SnCd4S4Se (R3m) by LDA → volume per atom 20.6 Å3/atom
Hg<sub>6</sub>S<sub>3</sub>SeTe<sub>2</sub> (P3m1) by PET-OMat-S (machine-learned potential) → volume per atom 30.9 Å3/atom
Y<sub>2</sub>Ru<sub>2</sub>GeSi (Pmn2<sub>1</sub>) by PET-OMAD-S (machine-learned potential) → volume per atom 17.8 Å3/atom
TaP (tantalum monophosphide) (I4<sub>1</sub>md) by MACE-MPA-0 (machine-learned potential) → volume per atom 15.5 Å3/atom
rock-salt GeSe (Fm-3m), at 4.5 GPa by PW91 → volume per atom 21.3 Å3/atom; vs lab value: GeSe (Pnma) at ambient pressure: volume 22.91 Å³/atom (diffraction)
Mn<sub>2</sub>SeTe (P2/m) by PBE → volume per atom 21.9 Å3/atom
Fe7Pt (Im-3m) by MACE-MPA-0 (machine-learned potential) → volume per atom 12.5 Å3/atom
hcp elemental cadmium by r²SCAN → volume per atom 22.0 Å3/atom; vs lab value: volume 21.59 Å³/atom (diffraction)
laurite (ruthenium(IV) sulfide), +1.5% equibiaxial strain in (001) by r²SCAN → volume per atom 15.3 Å3/atom; vs lab value: unstrained RuS2 (Pa-3): volume 14.72 Å³/atom (diffraction)
Pb<sub>2</sub>ZrTiO<sub>6</sub> (lead zirconate titanate 50/50) (P4/mmm) by WC → volume per atom 13.3 Å3/atom
PtCu<sub>5</sub>Al<sub>2</sub> (R-3m), under 2 GPa pressure by PET-OMAD-S (machine-learned potential) → volume per atom 12.3 Å3/atom
WSi (Cmmm) by LDA → volume per atom 14.0 Å3/atom
In<sub>2</sub>Ga<sub>2</sub>AlSb<sub>5</sub> (Imm2), -3% equibiaxial strain in (001) by PBE → volume per atom 31.5 Å3/atom
Pb<sub>2</sub>SnTiO<sub>6</sub> (Imm2) by PBEsol → volume per atom 13.0 Å3/atom
GaAlN<sub>2</sub> (R3m) by PBEsol → volume per atom 10.9 Å3/atom
Hf<sub>2</sub>ZrNbN<sub>4</sub> (P2/m) by PBE → volume per atom 11.6 Å3/atom
BaPaO<sub>3</sub> (Pm-3m) by MACE-MPA-0 (machine-learned potential) → volume per atom 18.0 Å3/atom
Al<sub>5</sub>P<sub>4</sub>As (I-4m2) by WC → volume per atom 21.2 Å3/atom
LuOCl (lutetium oxide chloride) (P4/nmm) by PBE → volume per atom 19.1 Å3/atom
Cu2CoSnS4 (Fmm2), +2% uniaxial strain along [001] by PBEsol → volume per atom 18.8 Å3/atom; vs lab value: unstrained Cu2CoSnS4 (I-42m): volume 19.63 Å³/atom (diffraction)
HfZr3O8 (I-42m), +1.5% uniaxial strain along [001] by PBE → volume per atom 11.6 Å3/atom
LuAlO<sub>3</sub> (lutetium orthoaluminate) (P6<sub>3</sub>/mmc) by PET-OMAD-S (machine-learned potential) (remark: doubtful: it relaxed to a cell whose proportions differ from the given one's by over 8%) → volume per atom 11.3 Å3/atom
Sn3PO4F3 (R3), +1.6% uniaxial strain along [1-100] by PBE → volume per atom 19.0 Å3/atom; vs lab value: unstrained Sn3PO4F3 (R3): volume 17.34 Å³/atom (diffraction)
Ba<sub>2</sub>SnPbO<sub>6</sub> (P4/mmm), under 12 GPa pressure by BLYP → volume per atom 15.1 Å3/atom
Cd<sub>2</sub>SbBr (P3m1) by PET-OMat-S (machine-learned potential) → volume per atom 37.3 Å3/atom
L12 La3In (Pm-3m), -2% biaxial strain in the (110) plane by MACE-MPA-0 (machine-learned potential) → volume per atom 31.8 Å3/atom; vs lab value: unstrained La3In (Pm-3m): volume 32.88 Å³/atom (diffraction)
Zn<sub>3</sub>Sb<sub>2</sub>P<sub>4</sub> (P-43m) by MACE-MPA-0 (machine-learned potential) → volume per atom 23.9 Å3/atom
Pt<sub>3</sub>NiGeSi<sub>3</sub> (Pm), +0.8% equibiaxial strain in (001) by PBE → volume per atom 15.1 Å3/atom
L12 Ni3Ge (Pm-3m) by PBEsol → volume per atom 11.0 Å3/atom
chalcopyrite zinc silicon diarsenide (I-42d), -2% equibiaxial strain in (100) by PBEsol → volume per atom 20.9 Å3/atom
W<sub>3</sub>CrO<sub>12</sub> (Cm), under 5 GPa pressure by r²SCAN → volume per atom 13.3 Å3/atom
AlBP<sub>2</sub> (Pm) by CHGNet 0.3.0 (machine-learned potential) → volume per atom 15.7 Å3/atom